Computed values

DFT-HSE06 predicts that Mg6Te5Se [C2/m] (-2.4% uniaxial strain along [010]) has a calculated Eg of 1.0 eV.
MACE-MPA-0 (machine-learned potential) gives MnFeCo2Si2 [Pmc2_1] an average volume per atom of 12 Å^3/atom.
DFT (LDA) gives Ca3Au2AgTl3 [P-62m] (remark: doubtful) a density of electronic states g(E) within roughly 0.2 eV on either side of the Fermi level of 0.559 states/eV per atom.
RPA@r²SCAN gives Ni2N (dinickel nitride) [P4_2/mnm] a heat of formation of 0.3 eV per atom.
DFT-r2SCAN predicts that InSc3O6 [Cm] has an average electron effective mass of 0.70 m_0.
SevenNet-0 (machine-learned potential) gives YScCO [R-3m] a Voigt–Reuss–Hill shear modulus of 56.10 GPa, an E_VRH of 148.3 GPa, a single-crystal elastic constant C11 of 223.7 GPa, a single-crystal elastic constant C12 of 100.6 GPa, a single-crystal elastic constant C13 of 96.67 GPa and a single-crystal elastic constant C33 of 210.7 GPa.
DFT-HSE06 predicts that VMoB3 [Cmcm] has a calculated Eg of 0.0 eV.
rigid-ion Morse (force field) predicts that Ca2ZnO3 [Immm] has a lowest optical-branch frequency at the BZ center (negative for an imaginary mode) of -146.5 1/cm.
RPA@r²SCAN predicts that ZrGe2O6 [P-31m] has a heat of formation of -2.5 eV per atom.
PET-OMAD-S+D3(BJ) (machine-learned potential) predicts that ordered AlP0.4As0.2Sb0.4 [I-4m2] has a bulk modulus B of 70 GPa.
DFT-PBEsol predicts that Sn6Ge3Si5 [R3m] has an average volume per atom of 27 Å^3/atom.
In experiments on Ca2MgSi2O7 (P-421m), the bulk modulus is 99 GPa (powder, synchrotron X-ray diffraction below about 1.7 GPa). DFT-PBEsol gives Ca2MgSi2O7 (dicalcium magnesium disilicate) [P-42_1m] a bulk modulus B of 93 GPa.
r²SCAN+D3(BJ) gives VSnSe2Te2 [P2/m] (remark: not the ground state; doubtful: it relaxed to a cell whose proportions differ from the given one's by over 8%) a lowest optical-branch frequency at the BZ center (negative for an imaginary mode) of 54.51 1/cm.
Experimentally, CdSe (F-43m) has an electron mass of 0.119 m_e (film, doped, 10.5 nm, 4.2 K, cyclotron resonance). mBEEF predicts that zinc-blende CdSe [F-43m] (+2.4% biaxial strain in the (110) plane, other dimensions held) has an average electron effective mass of 0.10 m_0.
HLE17 gives Cs3TlF6 [I4/mmm] an optical transition energy (median) of 14.65 eV.
PET-OMat-S (machine-learned potential) predicts that SiGe2 [Fddd] (remark: doubtful: it relaxed to a cell whose proportions differ from the given one's by over 8%) has an average volume per atom of 18 Å^3/atom.